Computed values

LDA gives SnSi2Ge3 (space group I-4m2) (+3% equibiaxial strain in (001), other strain components zero) (remark: without LO-TO splitting) an ω_max(Γ) of 371 1/cm.
PBE+D3(BJ) gives Mo4S4Se3Te (space group P3m1) (+1.5% equibiaxial strain in (0001)) an E(ε) − E(0) of 5.818 meV/atom and a direction-averaged in-plane stress σ_ip (positive for tension) of 3.352 GPa.
PET-MAD-S 1.6 (machine-learned potential) predicts that TiSi2C3 (space group P6_3mc) has an elastic stiffness coefficient c44 of 81.34 GPa, a ν_H of 0.236, an isotropic aggregate V_P of 10.11 km/s, a v_t (polycrystal) of 5.943 km/s and a Debye characteristic temperature from elastic data of 875.8 K.
LDA predicts that In2PAs (space group P-4m2) (+2% equibiaxial strain in (100), other strain components zero) has a mean distance to the closest neighbouring atom of 2.587 Å, a min. In–1NN distance of 2.569 Å and a d_max from In to its first coordination shell of 2.637 Å.
When SiC (phase not stated) is measured, the formation enthalpy is -65.3 kJ/mol (298 K). RPBE gives 21R-silicon carbide (remark: doubtful: it includes the strain energy of another functional's geometry) a ΔH_f of -0.2 eV/atom.
PBEsol gives WTa3O8 (space group Cmmm) a density of states N(E) averaged over approximately E_F ± 0.4 eV of 0.420 states/eV per atom.
PET-OMat-S (machine-learned potential) predicts that SnGe5Se2Te4 (space group Cm) (+2% uniaxial strain along [001]) has an E(ε) − E(0) of 2.066 meV/atom and a longitudinal stress in uniaxial tension (+) or compression (−) of 1.106 GPa.
PBE gives TaSiC2 (space group P63mc) a ΔH_f of 0.1 eV/atom.
rev-vdW-DF2 gives CrVSe2Te2 (space group P-6m2) (-1.5% biaxial strain in the (0001) plane) a volume of 21 Å³ per atom.
PBE0@PBE gives Al3Ga2InN6 (space group P3m1) (-2% [0001] uniaxial strain) a computed band gap E_g of 3.2 eV.
PBE predicts that NbTiN2 (space group P-6m2) has a total magnetic moment per atom of 0.2 μB/atom.
PBEsol predicts that YInGa2O6 (space group P-3m1) has a calculated density of 6.127 g/cm3, a mean distance to the closest neighbouring atom of 1.992 Å, a lattice parameter a of 3.412 Å, a unit cell dimension c of 11.80 Å and an Y-site bond length averaged over the 6 nearest neighbours of 2.234 Å.
PBE+D3(BJ) predicts that Bi2Pd (space group I4/mmm) has a min. optical phonon freq. at Γ (imag. as negative) of 44.17 1/cm.
PBE+D3(BJ) gives ReSeTe (space group P3m1) (at the lattice parameters of WSeTe) a total magnetic moment per atom of 0.0 μB/atom.
PW91 gives CdIr3N (space group Pm-3m) a density of states N(E) averaged over approximately E_F ± 0.2 eV of 0.848 states/eV per atom.
PBEsol gives wurtzite-derived zinc silicon nitride (+1% equibiaxial strain in (001)) a hole effective mass (harmonic mean over directions) of 1.125 m_0, an E(ε) − E(0) of 2.552 meV/atom and a direction-averaged in-plane stress σ_ip (positive for tension) of 4.428 GPa.
PBE gives FeTi (space group Pm-3m) an average v_F of 4.207 10⁵ m/s.
SevenNet-l3i5 (machine-learned potential) gives LiNaSe2 (space group P3m1) a volume of 23 Å³ per atom.
As measured, unstrained AgBiSe2 (P-3m1) has a band gap of 0.6 eV (at an unstated temperature). PBEsol gives rhombohedral AgBiSe2 (space group R-3m) (+3.6% uniaxial strain along [11-20]) a computed band gap E_g of 0.0 eV.
PBE0@PBE predicts that Ga2SeS (space group P3m1) (P3m1-type order, 0% pairs of dissimilar atoms) has a computed band gap E_g of 2.6 eV.
Measurements on unstrained Rh2O3 (III, Pbca) find a band gap of 1.2 eV. HSE06@PBE gives Rh2O3 (rhodium sesquioxide) (space group R-3c) (+1.5% equibiaxial strain in (10-10)) a computed E_g^dir of 2.073 eV.
In experiments on unstrained ZrO2 (P21/c), the volume is 11.74 Å³/atom (diffraction). MACE-MPA-0 (machine-learned potential) gives monoclinic zirconium oxide (space group P2_1/c) (-1.5% equibiaxial strain in (001)) a volume of 12 Å³ per atom.
Experimentally, CuInO2 (R-3m) has a volume of 13.60 Å³/atom (diffraction). PBE+D3(BJ) predicts that CuInO2 (copper indium oxide) (space group P4mm) has a volume of 12 Å³ per atom.
r2SCAN gives SnCa2PBr3 (space group P4/mmm) (+1.5% [100] uniaxial strain) a computed band gap E_g of 0.0 eV.